{"formula": "Hf1 O1 Se1", "sg": "P4/nmm, no. 129", "case": "-1.5% biaxial strain in the (110) plane", "xc": "MACE-MPA-0 (machine-learned potential)", "elastic strain energy [meV/atom]": 7.188, "half-trace of the in-plane stress tensor (compression negative) [GPa]": -5.449}
{"formula": "ordered PbS0.75Te0.25", "sg": "C2/m, no. 12", "xc": "GGA-PBEsol", "computed Eg (direct) [eV]": 0.356}
{"formula": "Bi2 Te3", "sg": "P-3m1, no. 164", "lab value": "Bi2 Te3 (R-3m): volume 33.95 Å³/atom (diffraction)", "xc": "HSE06+D3", "average volume per atom [Å3/atom]": 36}
{"formula": "Co2 Fe5 Ni1", "sg": "Cmm2, no. 35", "case": "-1% uniaxial strain along [100]", "xc": "GGA-PBEsol", "computed bandgap energy [eV]": 0.0}
{"formula": "C4H8N10O8", "sg": "P-1", "case": "-0.8% biaxial strain in the (010) plane", "xc": "HSE06+D3(BJ)", "computed bandgap energy [eV]": 3.7}
{"formula": "Al1 O3 Sb1", "sg": "R3m, no. 160", "xc": "rSCAN", "hole conductivity effective mass (directional harmonic mean) [m₀]": 1.296, "median of the optical transition energies [eV]": 7.391}
{"formula": "ordered In0.6Al0.4P0.4Sb0.6", "sg": "R3m, no. 160", "case": "+2.4% uniaxial strain along [1-100]", "xc": "PET-OMat-S (machine-learned potential)", "average volume per atom [Å3/atom]": 30}
{"formula": "Ag1 Co6 Ni1", "sg": "P4/mmm, no. 123", "xc": "MACE-MPA-0 (machine-learned potential)", "heat of formation [eV per atom]": 0.2}
{"formula": "ordered GeS0.25Se0.75", "sg": "Pm, no. 6", "case": "+1% uniaxial strain along [010]", "xc": "DFT-LDA", "remark": "doubtful: it relaxed to a cell whose proportions differ from the given one's by over 8%", "average volume per atom [Å3/atom]": 22}
{"formula": "Cd1 Pt1 Rh1 Sc1", "sg": "F-43m, no. 216", "xc": "LAK", "average volume per atom [Å3/atom]": 18}
{"formula": "Al4 Ir2 Mn1", "sg": "R-3m, no. 166", "xc": "HSE06 hybrid DFT", "bulk modulus [GPa]": 163}
{"formula": "Ba1 Bi2 Sn1", "sg": "Cmcm, no. 63", "case": "+1% biaxial strain in the (100) plane", "xc": "DFT-LDA", "computed bandgap energy [eV]": 0.0}
{"formula": "ordered Sr1.5Ca1.5Zn", "sg": "P2/m, no. 10", "xc": "r2SCAN meta-GGA", "average volume per atom [Å3/atom]": 38}
{"formula": "Pd4 Pt3", "sg": "R3, no. 146", "xc": "GGA-PBEsol", "c33 [GPa]": 351.7, "c44 [GPa]": 57.30, "Hill-averaged Poisson ratio": 0.379, "aggregate compressional wave velocity VP [km s⁻¹]": 4.469, "S-wave velocity of the polycrystalline material [km s⁻¹]": 1.970, "Debye temperature from elastic constants [K]": 270.2}
{"formula": "In1 Sb1", "sg": "Cmcm, no. 63", "case": "+1.5% shear strain between [010] and [100]", "xc": "r2SCAN meta-GGA", "remark": "doubtful", "elastic strain energy [meV/atom]": 0.409}
{"formula": "Cu3 Ge1 P6 Si2", "sg": "C2, no. 5", "xc": "SevenNet-l3i5 (machine-learned potential)", "heat of formation [eV per atom]": -0.1}
{"formula": "In3 Ni4 Y2", "sg": "P-3m1, no. 164", "case": "on the lattice of Y2Pd4In3", "xc": "HLE17", "D(E) averaged from about 0.2 eV below to about 0.2 eV above EF [states/eV per atom]": 0.718}
{"formula": "Al3 Mg1 Sr2", "sg": "Cm, no. 8", "lab value": "Al3 Mg1 Sr2 (P63/mmc): volume 29.69 Å³/atom (293 K, diffraction)", "xc": "HSE06 hybrid DFT", "average volume per atom [Å3/atom]": 27}
{"formula": "PbFe2F6", "sg": "P-31m", "xc": "SevenNet-l3i5 (machine-learned potential)", "remark": "doubtful: it relaxed to a cell whose proportions differ from the given one's by over 8%", "bulk modulus [GPa]": 60}
{"formula": "Co2 Mg1 O3", "sg": "C2/m, no. 12", "xc": "PET-OMat-S (machine-learned potential)", "bulk modulus [GPa]": 151}
{"formula": "Ga2 Te5", "sg": "I4/m, no. 87", "xc": "PET-OMat-S+D3(BJ) (machine-learned potential)", "average volume per atom [Å3/atom]": 30}
{"formula": "In5BP5Sb", "sg": "Pmm2", "xc": "MACE-MPA-0 (machine-learned potential)", "heat of formation [eV per atom]": 0.0}
{"formula": "Ir1 Ni1 Pt1 Si3", "sg": "Pm, no. 6", "xc": "r2SCAN+rVV10", "D(E) averaged from about 0.4 eV below to about 0.4 eV above EF [states/eV per atom]": 0.192}
{"formula": "Ir1 Li1 Si1 Ti1", "sg": "F-43m, no. 216", "xc": "HSE06 hybrid DFT", "unit-cell edge length a [Å]": 5.931, "calculated density [g/cm3]": 8.761, "mean NN distance [Å]": 2.568}